First-principles data

We ran WC on ScGaN2 (R-3m) and found that its volume per atom is 10.4 Å³ per atom. When HgZnSeTe (I212121) (at p = 8 GPa) is calculated with vdW-DF3-opt2, the volume per atom is 25.5 Å³ per atom. When GeZr2TiO8 (Cmm2) is calculated with HSE, the volume per atom is 11.2 Å³ per atom. When KBeAs (P-6m2) is calculated with MACE-MPA-0 (machine-learned potential), the volume per atom is 23.5 Å³ per atom. We ran rev-vdW-DF2 on Mg2C3 (C2/m) and found that its volume per atom is 10.8 Å³ per atom. When YRuSi (P4/nmm) is calculated with PET-OMat-S (machine-learned potential), the volume per atom is 19.4 Å³ per atom. We ran DFT-LDA on Pb2Sn2S3Se (R-3m) and found that its volume per atom is 24.7 Å³ per atom. We ran mBEEF on ZrTi2N3 (P4/nmm) and found that its volume per atom is 10.4 Å³ per atom. When ScSb2InO6 (R3) is calculated with GGA-PBEsol, the volume per atom is 14.7 Å³ per atom. When YRh2AlGa (Fmm2) is calculated with HISS, the volume per atom is 17.5 Å³ per atom. We ran GGA-PBEsol on Ga2SSe2 (Imm2) and found that its volume per atom is 23.4 Å³ per atom. When AcScTeO6 (P312) (+2% [0001] uniaxial strain) is calculated with PBEsol+D3(BJ), the volume per atom is 14.5 Å³ per atom. We ran DFT-LDA on La3Cd (Pm-3m) and found that its volume per atom is 30.5 Å³ per atom. We ran GGA-PBEsol on CuAl2-type Fe2B and found that its volume per atom is 8.6 Å³ per atom. As measured, Fe2B (I4/mcm) has a volume of 9.24 Å³/atom (diffraction). When V2CGe (P63/mmc) is calculated with GGA-PBEsol, the volume per atom is 11.5 Å³ per atom. We ran TM on Pb2CdSSe2 (P-3m1) and found that its volume per atom is 25.8 Å³ per atom.